compound & symmetry & system & method & remark & result & lab value \\
\hline
Al9Pd2Ba & P6/mmm & neutral vacant Pd site, 24-atom cell & DFT-r2SCAN & - & density of electronic states g(E) within roughly 0.4 eV on either side of the Fermi level 0.312 states/eV per atom & - \\
RuSrGe3 & I4mm & - & WC & doubtful: it includes the strain energy of another functional's geometry & E_form -0.45 eV/atom & - \\
Fe4Ni & R-3m & (10-11) surface, 4.2 Å film & DFT-PBEsol & - & WF 4.46 eV & - \\
Cd3ZnAs4O14 & P1 & - & DFT-r2SCAN & - & E_form -1.45 eV/atom & - \\
Cd6Mg4Se3STe6 & C2 & - & DFT-r2SCAN & - & E_form -0.83 eV/atom & - \\
HfZr2TiN4 & P4mm & (110) surface, 11.2 Å film & DFT-r2SCAN & - & WF 2.22 eV & - \\
Ga6ZnMg5 & Immm & - & DFT-PBEsol & - & Debye temperature (elastic) 276.6 K & - \\
Ga2AlInP3Sb & Pm & - & DFT-HSE06 & - & theoretical energy band gap 0.51 eV & - \\
Al3P2Sb & I-4m2 & Ge-on-Al substitution (next to 2 P and 2 Sb), 1 in 15 & DFT-HSE06 & doubtful: it includes the strain energy of another functional's geometry & substitution energy 1.87 eV & - \\
BaZnO2 (barium zincate) & Cmcm & neutral native O interstitial, 32-atom cell, from the pure elements & r²SCAN+D3(BJ)-ATM & - & ΔEf 0.47 eV & - \\
Mg2Si (magnesium silicide) & Fm-3m & - & DFT-HSE06 & - & theoretical largest Eg near the Fermi energy 0.579 eV; theoretical ε(lowest unoccupied) − ε(highest occupied) 0.579 eV & band gap 0.77 eV (extrapolated to 0 K) \\
Mn3NaO6 & C2/m & (010) surface plane, 12.6 Å film & DFT-r2SCAN & - & mean nearest-neighbor separation 1.931 Å; extent of the slab's atomic coordinates along the surface normal 11.21 Å; shortest interatomic distance 1.824 Å & - \\